DFT results

Crystal  Symmetry  System  Functional  Remark  Result  observed
Sc₈As₄S₃  C2/m  -  r2SCAN  -  G 59 GPa; Young's modulus E 144 GPa  -
Hg4CdSe5  I-4m2  -  r2SCAN  -  density 7.39 g/cc; energy above the convex hull of competing phases 6 meV atom⁻¹; atomization energy per atom 1.91 eV per atom; electronic DOS g(E_F) 0.00 per eV per atom  -
AlAu₂(011) surface  Pnma  -  r2SCAN  -  electron work function 4.41 eV  -
GaHfRh₂(100) surface  I4/mmm  -  r2SCAN  -  electron work function 4.25 eV  -
InHg₂AgS₄  Cm  P atom occupying a S lattice site (P_{S})  r2SCAN+rVV10, against HSE06's band edges  -  min(E_T − E_V, E_C − E_T) for the deepest defect level 0.17 eV; acceptor level position above E_v 0.51 eV; classical carrier capture barrier ΔE_b 0.21 eV; acceptor-related photoluminescence band maximum ħω_max 0.36 eV  -
cubic HfPbO₃  -  -  DD-RSH-CAM with spin-orbit coupling  -  theoretical band gap 3.57 eV  HfPbO3 (perovskite, Pbam): band gap 3.4 eV (optical measurement)
ordered Sn₀.₇₅Ge₀.₂₅  P4̄m2  -  r2SCAN  -  theoretical band gap 0.00 eV  -
Ni₂Sr₃O₆(001) surface  I4/mmm  -  r2SCAN  -  surface energy 0.68 J/m²  -
Tl₂Sm₅  Ibam  -  r2SCAN  -  cell volume per atom 30.7 Å³ per atom  -
rhodochrosite (MnCO3)  R-3c  -  r2SCAN+U+rVV10  -  heat of formation -1.84 eV per atom  formation enthalpy -212.4 kcal/mol, or -1.842 eV/atom (rhodochrosite, 298 K)
ZrHf₃O  Cm  -  r2SCAN  -  G 64 GPa; Young's modulus E 166 GPa  -
Ga₅Ag₁₂Ca₂(112̄0) surface  R3̄m  -  r2SCAN  on the Ca2Ag2Ga3 side of (11−20), N next to Ca, H to Ag  dissociative chemisorption energy of NH₃ with fragments on neighbouring sites at the r²SCAN level -1.17 eV  -
Cr₂LaCaO₆  Pmn2₁  neutral vacant La site (Va_{La}), La-rich regime  r2SCAN  -  formation energy E_f 10.30 eV  -
Ir₂Cd₂O₇ pyrochlore  -  neutral vacant O site (Va_{O}), O-rich regime  r2SCAN  -  formation energy E_f 1.61 eV  -
BeFeNb  Imma  -  r2SCAN  -  degree of elongation of the equilibrium particle shape 1.01; flatness of the Wulff construction 1.003; weighted surface energy of the Wulff shape 2.62 J/m²; energy of formation of a 5 nm nanocrystal 0.132 eV per atom; sphericity Ψ of the equilibrium particle shape 0.98  -
Ba5SrO6  C2/m  -  PBEsol  -  bulk modulus K 79 GPa  -